DFT results

| compound | space group | functional | remark | result | measured |
|---|---|---|---|---|---|
| FeHg3F6 | R-3 | r2SCAN+U | - | largest atomic moment 4.02 μB; magnetisation 0.00 T; lead of parallel spins over the best other order -2 meV per magnetic atom | - |
| AgAlCl5 | C2/m | r2SCAN+rVV10 | - | largest atomic moment 0.37 μB; magnetisation 0.00 T; lead of parallel spins over the best other order -7 meV per magnetic atom | - |
| double perovskite IrCoLa2O6 | - | PBE+U | - | largest atomic moment 2.51 μB; magnetisation 0.18 T; size of the spin polarisation at Fermi level 93 %; lead of parallel spins over the best other order 7 meV per magnetic atom | - |
| Sr2Co2O5 | Amm2 | r2SCAN+U | - | largest atomic moment 2.76 μB; magnetisation 0.10 T; lead of parallel spins over the best other order -54 meV per magnetic atom | SrCoO2.5 (Ima2): ordered moment = 3.12 μB (for Co, give or take 0.13, the larger of two, on the octahedral site, at 10 K, by neutron diffraction, on a powder) |
| Fe3CaO5 | Cmcm | r2SCAN+U+rVV10 | - | largest atomic moment 3.86 μB; magnetisation 0.00 T; lead of parallel spins over the best other order -104 meV per magnetic atom | ordered moment = 4.124 μB (for Fe, 5 K, neutron powder diffraction) |
| Gd2CdSe4 | Fd-3m | r²SCAN | - | largest atomic moment 6.99 μB; magnetisation 0.00 T; lead of parallel spins over the best other order -2 meV per magnetic atom | - |
| MnZnF4 | Cmmm | r2SCAN+U | - | largest atomic moment 4.27 μB; magnetisation 0.00 T; lead of parallel spins over the best other order -1 meV per magnetic atom | - |
| Cr9PdK2S16 | P-1 | r²SCAN | - | largest atomic moment 2.77 μB; magnetisation 0.00 T; lead of parallel spins over the best other order -20 meV per magnetic atom | - |
| Cr3GaO6 | R3 | GGA-PBE | - | largest atomic moment 2.36 μB; magnetisation 0.35 T; lead of parallel spins over the best other order -67 meV per magnetic atom | - |
| CoKSi2O6 | C2/c | r²SCAN | - | largest atomic moment 2.96 μB; magnetisation 0.00 T; lead of parallel spins over the best other order -40 meV per magnetic atom | - |
| CoTa3B2 | Amm2 | r²SCAN | - | largest atomic moment 1.70 μB; magnetisation 0.00 T; size of the spin polarisation at Fermi level 0.0 %; lead of parallel spins over the best other order -12 meV per magnetic atom | - |
| RuMn2P2 | P-4m2 | r²SCAN | - | largest atomic moment 2.86 μB; magnetisation 1.03 T; size of the spin polarisation at Fermi level 68 %; lead of parallel spins over the best other order 42.4 meV per magnetic atom | - |
| FeMnSr2O6 | Fm-3m | r2SCAN+U | - | largest atomic moment 3.60 μB; magnetisation 0.78 T; size of the spin polarisation at Fermi level 22 %; lead of parallel spins over the best other order 37.9 meV per magnetic atom | - |
| NiLi5O4 | C2/m | r²SCAN | - | largest atomic moment 1.61 μB; magnetisation 0.00 T; lead of parallel spins over the best other order -1 meV per magnetic atom | - |
| monoclinic MnNiLa2O6 | - | HSE | - | largest atomic moment 2.68 μB; magnetisation 0.50 T; lead of parallel spins over the best other order 25 meV per magnetic atom | saturation moment per atom = 0.424 μB (polycrystal, magnetisation at 5 K and 5 T); MnNiLa2O6 (double perovskite): ordered moment = 3 μB (ceramic, for Mn, neutron diffraction) |
| Rb2V2HCl5 | Amm2 | r2SCAN+U+rVV10 | - | largest atomic moment 2.48 μB; magnetisation 0.28 T | - |
| Fe2CsF7 | Pmma | r2SCAN+U | - | largest atomic moment 4.03 μB; magnetisation 0.00 T; lead of parallel spins over the best other order -125 meV per magnetic atom | - |
| TiCoAs2O6 | P-31c | r2SCAN+U | - | largest atomic moment 2.60 μB; magnetisation 0.00 T; lead of parallel spins over the best other order -2 meV per magnetic atom | - |
| Co3NbB4 | P6_3/m | GGA-PBE | - | largest atomic moment 0.18 μB; magnetisation 0.11 T; size of the spin polarisation at Fermi level 10 %; lead of parallel spins over the best other order 0.4 meV per magnetic atom | - |
| Na4Mn3As2Se2 | Cmm2 | r²SCAN | the magnetic order is undecided | largest atomic moment 4.11 μB; magnetisation 0.24 T; lead of parallel spins over the best other order -338 meV per magnetic atom | - |
| Cs2TlFeF6 | Fm-3m | r2SCAN+U | - | largest atomic moment 4.08 μB; magnetisation 0.00 T; lead of parallel spins over the best other order -4 meV per magnetic atom | - |
| Gd2Zn6Ge3 | P-62m | r²SCAN | - | largest atomic moment 7.11 μB; magnetisation 0.00 T; size of the spin polarisation at Fermi level 0.0 %; lead of parallel spins over the best other order -13 meV per magnetic atom | - |
| MnSe | P-43m | r²SCAN | - | largest atomic moment 4.26 μB; magnetisation 0.56 T | - |
| VMn6LaO12 | R-3 | r²SCAN | - | largest atomic moment 3.43 μB; magnetisation 1.45 T; size of the spin polarisation at Fermi level 100 %; lead of parallel spins over the best other order 15 meV per magnetic atom | - |